Simulation summary

Task: estimate the MS2 result for a 2D form of TiZrBi2Br2.
Answer: computed energy gap 0.0 eV

Task: estimate the r2SCAN result for CsVBr3 (space group P63/mmc, No. 194) (spin polarisation off).
Answer: computed energy gap 0.0 eV

Q: What does LAK give for MnRhPdSn (space group F-43m, No. 216) (pressure: 15 GPa)?
A: The computed energy gap is 0.0 eV.

In experiments on GeO2 (P3221), the band gap is 6.6 eV (hexagonal, quartz type).
Task: estimate the HSE06 result for α-quartz germanium dioxide.
Answer: computed energy gap 5.5 eV

Task: estimate the LDA result for Bi2OSe2 (space group P4/nmm, No. 129).
Answer: computed energy gap 0.7 eV

Q: What does PBE give for YAl3O6 (space group R3, No. 146) (using the InAl3O6 cell parameters)?
A: The computed energy gap is 5.3 eV.

Task: estimate the r2SCAN result for SrRuS3 (space group Imma, No. 74).
Answer: computed energy gap 0.0 eV

Task: estimate the PBE result for Co4Hf4Si7 (space group I4/mmm) (+1% biaxial strain in the (001) plane).
Answer: computed energy gap 0.0 eV

Q: What does HSEsol give for In2GaAs3 (space group I-4m2) (-1.2% biaxial strain in the (001) plane)?
A: The computed energy gap is 0.6 eV.

When Li3Sb (α, Na3As type, P63/mmc) at ambient pressure is measured, the band gap is 1.0 eV (thermal gap, approximate).
Q: What does HSE06@PBE give for hexagonal Li3Sb (space group P63/mmc) (at 1.5 GPa)?
A: The computed energy gap is 0.9 eV.

Q: What does r2SCAN give for Ga5InN6 (space group P2/m, No. 10) (using the Sc5InN6 cell parameters)?
A: The computed energy gap is 0.6 eV.

Experiment gives Ga2AlN3 (alloy, P63mc) a band gap of 4.09 eV (film, photoluminescence peak).
Task: estimate the HSE06@PBE result for Ga2AlN3 (space group P3m1, No. 156) (under biaxial strain of -1.5% in the (0001) plane, other dimensions fixed).
Answer: computed energy gap 3.9 eV

Q: What does HSE06@PBE give for MgTe3 (space group P-421m, No. 113)?
A: The computed energy gap is 0.9 eV.

Task: estimate the BLYP result for HfZrNb2Se8 (space group P2/m, No. 10).
Answer: computed energy gap 0.0 eV

Q: What does rSCAN give for In5AlN6 (space group P3m1, No. 156)?
A: The computed energy gap is 0.4 eV.

Task: estimate the r2SCAN result for Mg3O2Se (space group P-3m1, No. 164).
Answer: computed energy gap 0.0 eV